Calculated properties

formula  symmetry  functional  remark  result  observed
SrZn5  F-43m  HSE  doubtful  DOS near EF (about ±0.2 eV) 0.507 states/eV per atom  -
CaAu₂Si₂  I4/mmm, No. 139  GGA-PBEsol  -  volume 18.5 Å^3/atom  volume = 18.70 Å³/atom (diffraction)